| Compound | Symmetry | Theory | Remark | Cell volume per atom [A^3/atom] | experiment |
|---|---|---|---|---|---|
| C₂Si₃Sn₃ | Pmm2 | PBEsol | - | 19 | - |
| Ag₃CuHg₂Sn₂Te₈ | C2 | PBEsol | - | 32 | - |
| titanium tantalum carbide TiTaC₂ | P-3m1 | PBEsol | - | 10 | - |
| magnesium copper tin selenide MgCu₂SnSe₄ | Pmn2₁ | r²SCAN | - | 24 | - |
| intermetallic Au₂In₂SnBi | R3m | r²SCAN | - | 25 | - |
| Br₂Cl₄K₂Mn | I4/mmm | HSE06 | - | 28 | - |
| barium strontium copper oxide Ba₃SrCu₂O₆ | C2 | PBEsol | doubtful: it relaxed to a cell whose proportions differ from the given one's by over 8% | 16 | - |
| silver cobalt fluoride AgCoF₄ | Cmmm | PBEsol | not the ground state | 14 | - |
| Mg2IrSi2 | P4/mbm | r2SCAN+SOC | - | 16 | - |
| barium strontium hafnium sulfide BaSrHfS₄ | P2₁/m | r²SCAN | - | 29 | - |
| V4MoPt5 | P4/mmm | MACE-MPA-0 (machine-learned potential) | - | 15 | - |
| intermetallic AuIn | P2₁/m | PBEsol | - | 20 | - |
| intermetallic PtCu | I4₁/amd | r2SCAN+SOC | - | 14 | - |
| MgCdCuZn3O6 | P3 | r2SCAN+D3(BJ) | - | 12 | - |
| intermetallic ScTaAu₈ | P4/m | MACE-MPA-0 (machine-learned potential) | - | 18 | - |
| Ga₂GeIr₄SiSr₄ | I4mm | PET-OMat-S (machine-learned potential) | - | 24 | - |
| As₂Si₂TaV | P4mm | r²SCAN | - | 15 | - |
| ZrTl2Ga | Fmmm | PBEsol | - | 21 | - |
| Zr2V2C3N | C2/m | PBEsol | - | 10 | - |
| TiNi2Al | Fm-3m | r²SCAN | - | 12 | - |
| tantalum chromium boride TaCrB₂ | Pm | r²SCAN | - | 10 | - |
| InAsSnS | R3m | r²SCAN | - | 28 | - |
| lanthanum titanium oxide LaTiO₃ | C2/m | r²SCAN | - | 15 | LaTiO3 (Pm-3m): volume 12.05 Å³/atom (diffraction) |
| lanthanum scandium rhodium silicide LaScRhSi₂ | I-4m2 | r2SCAN+SOC | - | 20 | - |
| BaAgSi | Immm | r²SCAN | - | 28 | - |
| Sn2SiSe3S | Cm | PBEsol | - | 28 | - |
| lithium lead sulfide Li₂Pb₂S₃ | C2/m | WC | - | 22 | - |
| tantalum titanium oxide TaTi₂O₆ | P4₂/mnm | r2SCAN+D3(BJ)-ATM | - | 11 | - |
| intermetallic Ru₂AgCu₃ | Pm | PET-OMat-S (machine-learned potential) | - | 14 | - |
| strontium oxide SrO₂ | I4/mmm | HSE06 | - | 14 | volume 13.76 Å³/atom (diffraction) |
| Au₆Ge₅In₂Sn₃Sr₄ | Fmm2 | PBEsol | - | 23 | - |
| Sr2Zn6In | P-3m1 | r²SCAN | - | 21 | - |